According to MACE-MPA-0 (machine-learned potential), orthorhombic Ta3Rh5 [No. 65] ((001) biaxial strain, ε = -1.6%) has a mean atomic volume of 15.3 Å^3/atom.
At the PET-MAD-S 1.6 (machine-learned potential) level, CuPtAg4 [C2/m] shows a mean atomic volume of 16.1 Å^3/atom.
At the HSE06 level, Na2CaHfTe4 [P2/m] (-1.6% biaxial strain in the (001) plane) shows a mean atomic volume of 30.0 Å^3/atom.
According to r²SCAN, CaSn2Te3 [Immm] has a mean atomic volume of 32.7 Å^3/atom.
At the GFN1-xTB (tight binding) level, Ge3Si2C [P3m1] shows a mean atomic volume of 19.9 Å^3/atom.
At the PBEsol level, tetragonal TiSnO4 [No. 119] shows a mean atomic volume of 12.7 Å^3/atom.
At the LDA level, monoclinic CuGaTeSe [No. 9] shows a mean atomic volume of 23.3 Å^3/atom.
At the rMS-RPBEl level, SrCo2Al9 [P6/mmm] shows a mean atomic volume of 17.7 Å^3/atom.
At the rev-vdW-DF2 level, tetragonal SrCaRu2SiGe [No. 99] shows a mean atomic volume of 21.6 Å^3/atom.
According to rVV10, rhombohedral Sb2Se2Te [No. 160] (-3% uniaxial strain parallel to [0001]) has a mean atomic volume of 29.6 Å^3/atom. In experiments on unstrained Sb2Se2Te (R3m), the volume is 28.79 Å³/atom (diffraction).
At the r²SCAN level, tetragonal Y2LuCrO [No. 123] (at 15 GPa) shows a mean atomic volume of 18.4 Å^3/atom.
At the MS-PBEl level, MgLa2GeO6 [R-3] shows a mean atomic volume of 11.9 Å^3/atom.